DFT results

crystal  symmetry  system  measured  functional  remark  result
BaTaNO2  P4/mmm  -  -  GGA-PBEsol  -  density 8.806 g/cm³; mean distance to the nearest neighbour 2.216 Å; lattice constant a 4.089 Å; lattice constant c 4.107 Å; mean distance from Ba to its 8 nearest neighbours 2.895 Å
palladium thiophosphate (Pd3P2S8)  P-3m1  sheet, 2 layers  -  HSE06@PBE  -  calculated smallest direct gap 2.873 eV
Rb2Hg7  P-3m1  Ba substituting for Rb, 25% Ba  -  GGA-PBEsol  -  density of states within about 0.4 eV of the Fermi level 0.421 states/eV per atom
Al3N2P  P3m1  Sc substituting for Al (site 3 of 6), 1 in 18  -  LAK  -  density of states within about 0.4 eV of the Fermi level 0.025 states/eV per atom
SeTeW  -  sheet  -  GGA-PBEsol  doubtful  electron affinity 3.19 eV
B2 AuZn  -  neutral V_Au defect, 32-atom cell, Au-rich  -  r²SCAN  doubtful: it includes the strain energy of another functional's geometry  defect formation energy 0.63 eV
ordered Mg0.5Zn0.5O  I4_1/amd  -  -  GGA-PBE  -  lattice constant a 4.283 Å; lattice constant c 8.634 Å; density 5.103 g/cm³; mean distance to the nearest neighbour 2.122 Å; shortest distance between two atoms 2.115 Å
zinc-blende InP  F-43m  -  formation enthalpy = -88.7 kJ/mol (298 K)  r²SCAN  -  energy of formation -0.38 eV/atom
HgN2Si  R3m  neutral H_i defect, 28-atom cell  -  TPSS  doubtful: the average over energy may be far from the value at the Fermi level itself, and can even change the other way  density of states within about 0.4 eV of the Fermi level 0.111 states/eV per atom
RbSmS2  R-3m  -  -  GGA-PBEsol  -  density of states within about 0.2 eV of the Fermi level 1.976 states/eV per atom; mean Fermi velocity 0.577 10⁵ m/s; spin polarisation near the Fermi level 100 %; largest spin moment on one atom 5.156 μB
GaIn5SeTe5  -  sheet  -  LAK  doubtful: it includes the strain energy of another functional's geometry  energy of mixing from In5GaSe6 and In5GaTe6 as such sheets 16.48 meV/atom
ordered GaTe0.5Se0.5  P-6m2  neutral V_Se defect, 32-atom cell, from the pure elements  -  vdW-DF-C09  doubtful: it includes the strain energy of another functional's geometry  defect formation energy 3.03 eV
MnP-type chromium(III) phosphide  -  -  -  GGA-PBEsol  -  density of states within about 0.2 eV of the Fermi level 0.816 states/eV per atom
Ge3Mg2O8  C2/m  -  -  rigid-ion Morse (force field)  -  bulk modulus 160 GPa
delta′-niobium(III) nitride  -  (10-10) face, 7.7 Å film  -  BLYP  -  density of states within about 0.2 eV of the Fermi level 0.464 states/eV per atom
ordered Sn0.5Ge0.25Si0.25O2  Cmmm  neutral V_Sn defect, 24-atom cell, from the pure elements  -  GGA-PBEsol  doubtful  defect formation energy 10.26 eV
Ta2TiC3  C2/m  under -0.75% of biaxial strain in the (11-20) plane ({110} on the underlying cubic axes)  -  GGA-PBE  -  lattice constant a 5.399 Å; lattice constant b 3.154 Å; lattice constant c 7.603 Å
C2GeMo  P3m1  (11-20) face, 4.8 Å film  -  GGA-PBEsol  -  surface energy 1.83 J/m2
InN4Sc2Y  I-4m2  neutral V_N defect (next to 1 In, 3 Sc and 2 Y), 32-atom cell  -  GGA-PBEsol  -  calculated widest gap near the Fermi level 0.301 eV; calculated gap between filled and empty levels 0.000 eV
C54 TiSi2  Fddd  -  a = 4.8, b = 8.27, c = 8.55 Å (quoted from Rosenkranz and Frommeyer, on the paper's own axes)  GGA-PBEsol  -  lattice constant a 4.768 Å; lattice constant b 8.192 Å; lattice constant c 8.508 Å
Rb2Zr3OF12  R-3m  neutral Rb vacancy (site 3 of 3), 36-atom cell  -  GGA-PBEsol  doubtful  net spin moment of the cell 1 μB
Br4Nb2S3Se  Cm  sheet, 2 layers  -  PBE+D3(BJ)  -  mean electron mass 1.05 m_e
H4KNaPd  I-4m2  -  -  r²SCAN  doubtful  hole mass (harmonic mean over directions) 3.163 m_e
GeHfN8Sn4  Pm  -  -  PET-OMat-S+D3(BJ) (machine-learned potential)  -  volume 15.9 Å³/atom
ReSTe  P6_3mc  sheet, 3 layers  -  PBE+D3(BJ)  -  density of states within about 0.2 eV of the Fermi level 0.800 states/eV per atom
platinum ditelluride (PtTe2)  P-3m1  Br_Te defect, 1 in 18  -  PET-OMAD-S (machine-learned potential)  -  substitution energy 0.31 eV
monoclinic AlNbO4  C2/m  (100) surface, 5.8 Å film  -  GGA-PBE  -  electron affinity 3.83 eV
Be8SbTe7  Fmm2  close pair  -  GGA-PBE  doubtful: it includes the strain energy of another functional's geometry  interaction energy of the pair (negative for attraction) -0.063 eV
thallium bismuth disulfide (TlBiS2)  R-3m  neutral V_Bi defect, under +1.5% of biaxial strain in the (0001) plane, 28-atom cell, from the pure elements  -  RPBE  doubtful: it includes the strain energy of another functional's geometry  defect formation energy 3.01 eV
cadmium diiodide (CdI2)  -  Al_Cd defect in a sheet, under +2.25% of biaxial strain in its plane, 25% Al  -  GGA-PBEsol  -  height between the outermost atoms 3.316 Å; mean distance from the doped site to its 6 nearest neighbours 2.974 Å; change in area per atom 0.000 %
Ag2Sr  -  (110) film, about 8 Å thick  -  GGA-PBE  -  lattice constant a 6.205 Å; lattice constant b 6.205 Å; mean distance to the nearest neighbour 2.959 Å; height between the outermost atoms 7.439 Å
Hf2CH  R-3m  (10-10) face, 4.7 Å film  -  LDA  -  work function 3.72 eV